Fe4PtPd3 (P4/mmm) by MS1 -> magnetization M 1.7 μB per atom
HgZnSeTe (Cc) by PBEsol -> enthalpy of formation -0.3 eV per atom
double perovskite Ba2NiMoO6 (Fm-3m) by r2SCAN+rVV10 -> largest on-site spin moment 1.701 μB; vs measured: ordered moment 2.04 μB (for Ni, by neutron diffraction, on a powder)
NbTe4 (P4/mcc) by MACE-MPA-0 (machine-learned potential) -> volume per atom 29 A^3/atom; vs measured: volume 27.67 Å³/atom (diffraction)
FeIr2Co (Pmmn) by PBEsol+SOC -> electronic density of states near the Fermi level (within about 0.2 eV) 1.262 states/eV per atom, largest on-site spin moment 1.892 μB, maximum absolute local orbital moment 0.096 μB
HgSbP (R3m), in the HgAsP lattice by HSE06 (remark: doubtful: it relaxed to a cell whose proportions differ from the given one's by over 8%) -> calculated lowest direct bandgap 1.460 eV
NaZrPO5 (C2/c), (001) biaxial strain, ε = +2.4% by HSE06 -> calculated band gap Eg 5.9 eV
KBiSn2O6 (R3) by PET-MAD-S 1.6 (machine-learned potential) -> compression modulus 129 GPa
Ce2N2Cl5 (Cmmm), at 2 GPa by r²SCAN -> maximum first-shell bond length around cerium 2.006 angstrom, relative volume variation -6.275 %
YTlSeTe (P-6m2) by B3LYP -> calculated band gap Eg 2.0 eV
CsHgScF6 (P312) by PBEsol -> volume per atom 21 A^3/atom
Cs3AlF6 (I4/mmm) by r²SCAN -> volume per atom 20 A^3/atom; vs measured: Cs3AlF6 (Fm-3m): volume 20.26 Å³/atom (diffraction)
Hf4SnS4Se6 (P3m1), +1% axial strain in the [1-100] direction by r2SCAN+rVV10 -> a-axis length 3.740 angstrom, c 30.41 angstrom, crystallographic density Dx 6.506 g/cm3, average nearest-neighbor distance ⟨dNN⟩ 2.615 angstrom, shortest Hf–neighbor distance in the first coordination shell 2.545 angstrom, maximum first-shell bond length around hafnium 2.681 angstrom
Pb5HgSeTe5 (P3m1) by TASK -> calculated lowest direct bandgap 1.364 eV
C10H8N2O2 (P2_1/c) by rVV10 -> volume per atom 10 A^3/atom
ScWB2 (Amm2), on the lattice of TiWB2 by v2-sregTM -> electronic density of states near the Fermi level (within about 0.2 eV) 0.305 states/eV per atom
Nb2Co3Al3 (P4mm) by MACE-MPA-0 (machine-learned potential) -> stiffness matrix element C44 100.7 GPa, Poisson's ratio (Hill) 0.294, polycrystalline longitudinal sound velocity 6.220 km/s, aggregate shear-wave velocity VS 3.360 km/s, θD from elastic constants 464.8 K
LaScWO6 (P312), on the lattice of LaAlWO6 by HSE06 -> calculated lowest direct bandgap 5.079 eV
Fr2NiF6 (Fm-3m), +1.5% biaxial strain in the (001) plane by DSH -> calculated band gap Eg 8.2 eV
YTiNO2 (I2_12_12_1) by MS2 -> calculated lowest direct bandgap 2.013 eV
Zr2CuAsP (P3m1), at 5 GPa by r2SCAN+SOC -> electronic density of states near the Fermi level (within about 0.2 eV) 0.474 states/eV per atom
orpiment (As2S3) (P21/c) by PET-MAD-S 1.6+D3(BJ) (machine-learned potential) -> volume per atom 24 A^3/atom; vs measured: volume 23.38 Å³/atom (diffraction)
SrCr2O5 (P2_1/m) by LDA -> largest on-site spin moment 1.681 μB
Nb4Si3 (I4/mmm) by PET-OMat-S (machine-learned potential) -> enthalpy of formation -0.4 eV per atom
SrZrO3 (R-3c) by rigid-ion Morse (force field) -> volume per atom 14 A^3/atom; vs measured: SrZrO3 (Pnma): volume 13.79 Å³/atom (diffraction)
Mg4RuAg3 (P4/mmm) by SCAN -> electronic density of states near the Fermi level (within about 0.2 eV) 0.536 states/eV per atom
InAg2Sb (P21/m) by HSE06 -> calculated band gap Eg 0.0 eV
Sn4SiCGe4 (P1), at 1 GPa by GAM (remark: doubtful: the gap is so narrow that the bands may be crossed or inverted) -> calculated lowest direct bandgap 0.083 eV
Ga4TeSeS2, sheet, uniaxial strain of +1.5% parallel to the shortest primitive vector, no Poisson relaxation by MS2 (remark: doubtful) -> IP 5.8 eV
Ni3Sb (P6_3/mmc) by r2SCAN+rVV10 -> calculated band gap Eg 0.0 eV
Mg2Cu3ZnS6 (P2/m) by PBEsol -> electronic density of states near the Fermi level (within about 0.4 eV) 0.351 states/eV per atom
Ge3Si4C3 (R3m) by r²SCAN -> electronic density of states near the Fermi level (within about 0.2 eV) 0.127 states/eV per atom